First-principles data

crystal  space group  case  theory  remark  result  observed
Ir2MoZr3  Cmmm, no. 65  -  PET-MAD-S 1.6 (machine-learned potential)  -  Voigt–Reuss–Hill shear modulus 52.30 GPa; Hill-averaged Young's modulus 141.1 GPa; Poisson's ratio (Voigt–Reuss–Hill average) 0.348; v_L (polycrystal) 4.411 km s⁻¹; transverse elastic wave velocity in the polycrystal 2.127 km s⁻¹; Θ_D (elastic) 271.3 K  -
Ge3S2Se2Te2  P3m1, no. 156  -  vdW-DF3-opt1  -  mean atomic volume 23 Å^3/atom  -
Au2ScBO4  I-4  -  SevenNet-0 (machine-learned potential)  -  minimum optical phonon frequency ω_min at the Γ point (imaginary modes negative) -77.67 cm-1  -
Sr3PbS4  P4/mmm, no. 123  -  DFT-PBEsol  without LO-TO splitting  highest phonon wavenumber at q = 0 (without LO–TO splitting) 240 cm-1  -
SnHf2S5Se  P3m1, no. 156  -  SevenNet-0+D3(BJ) (machine-learned potential)  -  Voigt–Reuss–Hill shear modulus 22.56 GPa; Hill-averaged Young's modulus 57.62 GPa; second-order elastic constant C11 124.6 GPa; second-order elastic constant C12 38.37 GPa; second-order elastic constant C13 17.43 GPa; second-order elastic constant C33 45.71 GPa  -
monoclinic Ga2O3  -  -1.5% equibiaxial strain in (010)  DFT (r2SCAN)  -  cell length a 12.10 Å; lattice parameter b 3.078 Å; unit cell dimension c 5.740 Å; density ρ 5.998 g/cm³; avg. NN distance r_NN 1.854 Å; minimum first-shell coordination distance d_min of O 1.826 Å  Ga2O3 (C2/m): a = 4.982, c = 13.433 Å (298 K, on the paper's own axes); unstrained Ga2O3 (β, C2/m): density = 5.95 g/cm³
CuBOSe  Cc, no. 9  pressurized to 3 GPa  TASK  -  calculated bandgap energy 1.9 eV  -
Mg2GeSiAs4  I-4, no. 82  fixed Mg2SnSiAs4 cell  DFT (r2SCAN)  -  avg. NN distance r_NN 2.477 Å; average of the 4 shortest interatomic distances from the Ge site 2.486 Å  -
ScI3  R-3, no. 148  -3% equibiaxial strain in (0001)  r2SCAN+D3(BJ)  -  strain perpendicular to the (0001) plane 1.183 %  -
GaZn2AgSe4  I-42m, no. 121  -  DFT (r2SCAN)  -  minimum optical phonon frequency ω_min at the Γ point (imaginary modes negative) 45.93 cm-1; direction-averaged lattice contribution to the thermal conductivity at 300 K 3.535 W/m·K; phonon thermal conductivity perpendicular to the c-axis at 300 K 3.582 W/m·K; κ_L,c(300 K) 3.441 W/m·K; average κ_L at 300 K (isotopically pure) 3.575 W/m·K  -
BiMgS2Br  C2/m, no. 12  -  DFT-PBEsol  -  E_form -1.0 eV/atom  -
TaGaSrSe5  C2/c, no. 15  -  hybrid DFT (HSE06)  doubtful: the gap is so narrow that the bands may be inverted  average electron effective mass 0.13 m_0  -
SiSe2  I-42d  on the lattice of GeSe2  DFT-PBEsol  -  calculated smallest direct gap 2.378 eV  -
Sn3Si3Ge2  Cm, no. 8  -  PET-MAD-S 1.6 (machine-learned potential)  -  mean atomic volume 26 Å^3/atom  -
Pd2Ta3  I4/mmm, no. 139  +1% equibiaxial strain in (001)  DFT-PBEsol  doubtful  elastic strain energy 2.971 meV per atom  -
Al5P2AsSb2  R3m, no. 160  -  DFT-PBEsol  -  second-order elastic constant C13 36.22 GPa; second-order elastic constant C33 133.8 GPa; second-order elastic constant C44 31.06 GPa; Poisson's ratio (Voigt–Reuss–Hill average) 0.272; Vickers hardness predicted by an empirical model 5.435 GPa; v_L (polycrystal) 5.705 km s⁻¹  -
V5ZrN6  P-3m1, no. 164  -  PET-OMAD-S (machine-learned potential)  -  mean atomic volume 9 Å^3/atom  -
RhAu  P4/mmm  -  PBEsol+DMFT  -  long-time d-shell moment in the paramagnet (maximum over sites) 0.335 μB; max. d-shell μ_inst 1.286 μB; mass enhancement factor 1.384  -
tetragonal SiS2  I-42d  -0.8% biaxial strain in the (001) plane  DFT (r2SCAN)  -  mean atomic volume 22 Å^3/atom  unstrained SiS2 (I-42d): volume = 21.34 Å³/atom (diffraction)
Li2CsSb  Pmmn, no. 59  -  SevenNet-0 (machine-learned potential)  -  bulk modulus B_0 14 GPa  -
Ni10CoMn  C2/m, no. 12  -  AM05  -  net spin moment 0.9 Bohr magnetons per atom  -
CuZrMg2  I4/mmm, no. 139  -  DFT-PBEsol  -  second-order elastic constant C33 98.07 GPa; second-order elastic constant C44 56.77 GPa; Poisson's ratio (Voigt–Reuss–Hill average) 0.256; v_L (polycrystal) 5.337 km s⁻¹; transverse elastic wave velocity in the polycrystal 3.057 km s⁻¹; Θ_D (elastic) 380.5 K  -
InPt2Ti2Sb  I-42d, no. 122  -  DFT (r2SCAN)  doubtful  average electron effective mass 0.73 m_0  -
ZnAgPd2  Fm-3m, no. 225  pressurized to 4 GPa  BEEF-vdW  -  electronic density of states near the Fermi level (within about 0.2 eV) 0.209 states/eV per atom; average Fermi velocity 8.806 10⁵ m/s  -